First-principles data

GdMn2Ge2 [I4/mmm, No. 139] by LDA (VWN) -> DOS near EF (about ±0.2 eV) 0.652 states/eV per atom, spin polarization near the Fermi level -24.10 %, maximum site-projected spin moment 6.875 Bohr magnetons [observed: ordered moment 7 μB (polycrystal, for Gd, 5 K, hot-neutron powder diffraction)]
NbWAl6 [P4/mmm, No. 123], at a pressure of 8 GPa by DFT-r2SCAN (remark: without LO-TO splitting) -> ω_max(Γ) 410 cm^-1
Ga5SbP4As2 [Cm, No. 8], with the lattice vectors of Ga5AlP4As2 by DFT-PBE -> DOS near EF (about ±0.4 eV) 0.194 states/eV per atom
2H-tungsten(IV) sulfide, biaxial ε∥ = -1.5%, (0001) plane by GFN1-xTB (tight binding) -> lowest zone-centre optic mode frequency (negative when imaginary) 23.34 cm^-1
Ba3Ti2O7 [Fmm2], +2% biaxial strain in the (001) plane, other dimensions held by r2SCAN+rVV10 -> calculated Eg (direct) 2.823 eV
Ni4HgGe [P-6m2, No. 187] by LAK (remark: doubtful: it includes the strain energy of another functional's geometry) -> E_f 0.30 eV atom⁻¹
HfZrSi2O8 [I-4m2, No. 119] by SevenNet-0 (machine-learned potential) -> E_f -3.17 eV atom⁻¹
ordered W0.625Mo0.375 [R32, No. 155] by AM05 -> cell volume per atom 15.8 Å³ per atom
CuI2, sheet by PET-OMat-S (machine-learned potential) -> lowest zone-centre optic mode frequency (negative when imaginary) 57.04 cm^-1
Nb3MoCrN5 [P3m1, No. 156], at a pressure of 6 GPa by DFT-r2SCAN -> DOS near EF (about ±0.2 eV) 0.419 states/eV per atom
Sc2InN3 [P-3m1] by PET-OMat-S (machine-learned potential) -> E_f -1.20 eV atom⁻¹
TiTaSi2 [Pmm2, No. 25] by DFT-PBEsol -> cell volume per atom 14.8 Å³ per atom